First-principles data

MACE-MPA-0 (machine-learned potential) run on CoCuIn2 (space group Imm2) finished: V/N = 17.7 A^3/atom
PBEsol run on Ni6InSb (space group P-6m2) finished: V/N = 12.4 A^3/atom
HISS run on Ti5HfN6 (space group P-3m1) finished: V/N = 9.6 A^3/atom
PBEsol+D3(BJ) run on LuSbBr6 (space group C2) finished: V/N = 29.5 A^3/atom
B1WC run on chalcopyrite AgGaSe2 (space group I-42d) finished: V/N = 24.1 A^3/atom [measured: volume 24.26 Å³/atom (diffraction)]
PBEsol run on Ba3Sb2O8 (space group R-3m), (0001)-plane biaxial strain: +1.2% finished: V/N = 17.5 A^3/atom
PBEsol run on TaNbW2C2 (space group P3m1) finished: V/N = 13.0 A^3/atom
PBEsol run on TaAu5 (space group C2/m), -1.5% biaxial strain in the (001) plane finished: V/N = 17.0 A^3/atom
vdW-DF3-opt2 run on BaCu2SiSe2Te2 (space group C2) finished: V/N = 26.8 A^3/atom
PBEsol+D3(BJ) run on HgTe (space group F-43m) finished: V/N = 33.3 A^3/atom [measured: volume 33.70 Å³/atom (diffraction)]
SevenNet-l3i5 (machine-learned potential) run on InAlSb2 (space group P-4m2), at a pressure of 2 GPa finished: V/N = 31.8 A^3/atom
r2SCAN run on PbSbO2Br (space group I4mm) finished: V/N = 19.8 A^3/atom
WC run on Ca2Sc2O5 (space group C2/m) finished: V/N = 12.7 A^3/atom
r2SCAN run on MgRuO4 (space group Pnc2) finished: V/N = 10.5 A^3/atom
rVV10 run on CaClI (space group C2/m), -3% [001] uniaxial strain finished: V/N = 33.5 A^3/atom
AM05 run on MgZnS2 (space group R3m), (0001)-plane biaxial strain: -1.5% finished: V/N = 20.6 A^3/atom